Compound, Space group, Theory, Result, measured
potassium perchlorate (KClO₄), "Pnma, No. 62", HSE06, computed least direct gap 8.04 eV, band gap = 6.0 eV (approximate value)
rhombohedral arsenic telluride, -, HSE06+D3, computed least direct gap 0.28 eV; computed band gap with spin-orbit coupling 0.00 eV; density 6.82 g/cm³; energy above competing phases 10 meV/atom, "As2Te3 (monoclinic, C2/m): band gap = 1.0 eV (0 K), density = 6.25 g/cm³"
inverse spinel magnesium gallate, "Imma, No. 74", HSE06, computed least direct gap 4.55 eV; density 5.35 g/cm³; energy above competing phases 6 meV/atom, "MgGa2O4 (spinel, Fd-3m): density = 5.298 g/cm³ (X-ray density)"
2H-VSe2, P63/mmc, r2SCAN+rVV10, computed least direct gap 0.62 eV, -
Ba2Sn, Pnma, HSE06, computed least direct gap 0.37 eV, -
Sr₄CdO₅, "I4/m, No. 87", HSE06, computed least direct gap 3.87 eV, -
Li₂Ga₇, "Cm, No. 8", HSE06, computed least direct gap 0.91 eV, -
bytízite (Cu₃SbSe₃), -, HSE06, computed least direct gap 1.52 eV; computed band gap with spin-orbit coupling 1.27 eV, "optical gap = 0.95 eV (roughly, from a Tauc plot for an indirect gap, at room temperature, by optical absorption, on a powder)"
Sr₂CuGaO₃S, "P4/nmm, No. 129", HSE06, computed least direct gap 2.04 eV; computed band gap with spin-orbit coupling 2.03 eV, "band gap = 2.43 eV (powder, diffuse reflectance)"
Hg3TeI4, I-4m2, HSE06, computed least direct gap 1.41 eV; computed band gap with spin-orbit coupling 1.11 eV, -
cubic germanium telluride, -, r2SCANh, computed least direct gap 0.41 eV; density 6.27 g/cm³; energy above competing phases 81 meV/atom, density = 6.14 g/cm³ (halite)
PbZrO₄, "Cmmm, No. 65", HSE06, computed least direct gap 2.52 eV, -
SrGe(PO₄)₂, "C2/m, No. 12", HSE06, computed least direct gap 6.64 eV, -
Rb₆OBr₄, "R3̄c, No. 167", HSE06, computed least direct gap 2.79 eV, -
CrV2O5, Cc, r2SCAN+U, computed least direct gap 0.58 eV, -
CsAuGeSe₃, "C2/m, No. 12", HSE06, computed least direct gap 1.88 eV; computed band gap with spin-orbit coupling 1.78 eV, -
Mg3ZnSe4, Pmn21, HSE06, computed least direct gap 3.36 eV; computed band gap with spin-orbit coupling 3.23 eV, -
KTe₂F₉, "P1̄, No. 2", HSE06, computed least direct gap 6.17 eV; computed band gap with spin-orbit coupling 6.06 eV, -
Cu2ZnGeSe2S2, Pmn21, HSE06, computed least direct gap 1.52 eV; computed band gap with spin-orbit coupling 1.51 eV; density 4.93 g/cm³; energy above competing phases 2 meV/atom, "Cu2ZnGeSe2S2 (alloy, I-4): band gap = 1.69 eV (film, external quantum efficiency edge)"
A-gadolinium oxide, -, HSE06, computed least direct gap 5.85 eV, "Gd2O3 (C2/m): optical gap = 5.1 eV (roughly, at an unstated temperature, by electron energy-loss spectroscopy, on a thinned polycrystal)"
InSiSe₃, "R3̄, No. 148", r²SCAN, computed least direct gap 1.71 eV, -
K2Y4Cu4Se9, C2/m, HSE06, computed least direct gap 1.75 eV, -
PbSb2O6-type calcium metaantimonate, -, HSE06, computed least direct gap 5.24 eV; computed band gap with spin-orbit coupling 4.89 eV; density 5.23 g/cm³; energy above competing phases -98 meV/atom, band gap = 3.6 eV (layered structure)
GeSiSe3, C2/m, HSE06, computed least direct gap 1.59 eV, -